DFT results

We ran LDA on CoNi (11-20) in P-6m2 (8.6 Å slab) and found that its DOS within ~0.2 eV of E<sub>F</sub> is 1.474 states/eV per atom, its spin polarization ratio near the Fermi energy is -71.69 % and its largest atomic spin magnetic moment is 1.852 Bohr magnetons.
When Pb<sub>2</sub>STe (11-20) in R-3m (6.7 Å slab) is calculated with PBE, the E<sub>vac</sub> − E<sub>F</sub> is 4.41 eV.
We ran HSE06@PBE on a sheet of WMoO<sub>6</sub> in Pm (2L) and found that its computed band gap is 2.32 eV.
We ran HSE06@PBE on a (110) film of SiS<sub>2</sub> (silicon disulfide) (approximately 10 Å thick) and found that its EA is 3.95 eV.
We ran PBE on the (11-20) surface of BaHgO2 in R-3m (8.4 Å film) and found that its EA is 2.11 eV.
When K<sub>2</sub>ReI<sub>3</sub>Cl<sub>3</sub> in Fmm2 is calculated with RPBE, the net spin moment is 0.33 μB/atom.
When a (010) slab of ZrTiO<sub>4</sub> (zirconium titanate) in Pc (14.9 Å slab) is calculated with PBEsol, the mean nearest-neighbour (NN) spacing is 1.911 angstrom, the height difference between the highest and lowest nuclei in the film is 14.55 angstrom and the minimum interatomic distance is 1.768 angstrom.
Experiment gives BP (sphalerite, F-43m) a density of 2.97 g/cm³ (theoretical (X-ray) density). We ran rev-vdW-DF2 on BP (boron phosphide) in P6<sub>3</sub>/mmc and found that its lattice constant a is 3.210 angstrom, its c-axis length is 7.101 angstrom, its ρ<sub>calc</sub> is 2.190 g/cc, its mean nearest-neighbour (NN) spacing is 1.853 angstrom and its avg. interlayer spacing is 3.551 angstrom.
We ran PET-MAD-S 1.6 (machine-learned potential) on Cu<sub>3</sub>InGa<sub>2</sub>S<sub>3</sub>Se<sub>3</sub> in P31m and found that its mean atomic volume is 21.3 Å³ per atom.
In experiments on bulk SiO2 (quartz, P3121), the band gap is 9.0 eV (approximate). When the (0001) surface of alpha-quartz SiO2 in P3121 (9.2 Å film) is calculated with HSE06@PBE, the computed band gap is 5.50 eV.
When Pb substituting for Ga in 2H-gallium(III) arsenide (1/24 substitution) is calculated with r2SCAN+rVV10 (remark: doubtful: it includes the strain energy of another functional's geometry), the energy of substitution is 1.98 eV.
When B substituting for C in Hf2CSi in Imm2 (1 in 8) is calculated with PBEsol, the DOS within ~0.4 eV of E<sub>F</sub> is 0.654 states/eV per atom.
We ran HSE06 on the (100) surface of LiMgAs in P4/nmm (7.9 Å film) and found that its computed band gap is 0.68 eV.
We ran PBEsol on Zr2GeSiO8 in P2/m (remark: doubtful: the cell and its end members may not have kept one structure) and found that its ΔH<sub>mix</sub> relative to Ge<sub>3</sub>SiO<sub>8</sub> (P2/m) and Zr<sub>3</sub>SiO<sub>8</sub> (P2/m) is 53.85 meV atom⁻¹.
When MnNiAl<sub>2</sub> (110) in P4/mmm (7.8 Å slab) is calculated with rev-vdW-DF2 (remark: doubtful: it includes the strain energy of another functional's geometry), the E<sub>surf</sub> is 1.98 J m-2.
We ran MACE-MPA-0 (machine-learned potential) on BaCdPF (100) in P4/nmm (6.6 Å slab) and found that its E<sub>surf</sub> is 0.64 J m-2.
We ran r2SCAN on rock-salt sodium bromide (001) in Fm-3m (11.8 Å slab) and found that its VBM depth below vacuum is 6.70 eV.
As measured, Ge (diamond cubic, Fd-3m) has a vacancy formation energy of 2 eV (approximate, charged vacancies, quenching). We ran r2SCAN on a neutral vacancy in lonsdaleite germanium (relative to the pure elements, supercell of 48 atoms) and found that its E<sub>f</sub> is 2.70 eV.
We ran SevenNet-l3i5 (machine-learned potential) on In substituting for Si (next to 5 Si and 5 W) in W<sub>3</sub>MoSi<sub>8</sub> in Pmmm (1/16 substitution) and found that its energy of substitution is 2.81 eV.
When Al5As3Sb2 in C2 is calculated with LDA, the computed band gap is 1.30 eV.
We ran PBEsol+D3(BJ) on GeSi<sub>2</sub>N<sub>4</sub> in P2<sub>1</sub>/m and found that its computed direct band gap is 3.770 eV.
We ran PBEsol on Au substituting for Fe in BaFe<sub>2</sub>Al<sub>9</sub> in P6/mmm (Au doping level: 25%) and found that its DOS within ~0.4 eV of E<sub>F</sub> is 0.346 states/eV per atom.
We ran PBE on CoCrFeO<sub>4</sub> in Imma (remark: not the ground state) and found that its formation enthalpy is -1.36 eV per atom.
We ran PBEsol on Si<sub>3</sub>C<sub>2</sub>Ge in Pmm2 and found that its lattice constant a is 3.088 angstrom, its b-axis length is 10.58 angstrom and its c-axis length is 4.804 angstrom.
We ran LDA on In<sub>2</sub>Ga<sub>3</sub>AlSb<sub>6</sub> in Pm and found that its formation enthalpy is -0.09 eV per atom.
When HfTi<sub>2</sub>N<sub>3</sub> (110) in I4/mmm (8.7 Å slab) is calculated with PET-MAD-S 1.6 (machine-learned potential), the E<sub>surf</sub> is 1.37 J m-2.
We ran PBEsol on HfZr<sub>7</sub>C<sub>8</sub> in C2/m and found that its computed band gap is 0.00 eV.
When InGaAlP<sub>3</sub> (11-20) in P3m1 (5.9 Å slab) is calculated with HSE06@PBE, the EA is 4.71 eV.
When AlGa₂InO₆ in R3, no. 146 is calculated with r2SCAN, the lattice constant a is 5.062 angstrom and the c-axis length is 13.63 angstrom.
We ran PBE on PtPb<sub>4</sub> in P4/nbm and found that its DOS within ~0.2 eV of E<sub>F</sub> is 0.477 states/eV per atom.
In experiments on Ag2GeS3 (Cmc21), a = 11.788, b = 7.075, c = 6.343 Å (300 K, synchrotron powder XRD, on the paper's own axes) and the density is 4.82 g/cm³ (orthorhombic, experimental). We ran r2SCAN on Ag2GeS3 in Cmc21 and found that its lattice constant a is 11.80 angstrom, its b-axis length is 7.031 angstrom, its c-axis length is 6.449 angstrom, its ρ<sub>calc</sub> is 4.772 g/cc, its mean nearest-neighbour (NN) spacing is 2.309 angstrom and its average nearest-neighbor distance around Ag (CN = 4) is 2.555 angstrom.
When O substituting for P (next to 1 B) in Al3B2P2As3 in R3m (1 in 6) is calculated with PBE, the lattice constant a is 3.672 angstrom, the c-axis length is 46.01 angstrom, the average distance from the dopant atom to the nearest neighboring atom is 1.638 angstrom and the relative change in volume per atom is -4.067 %.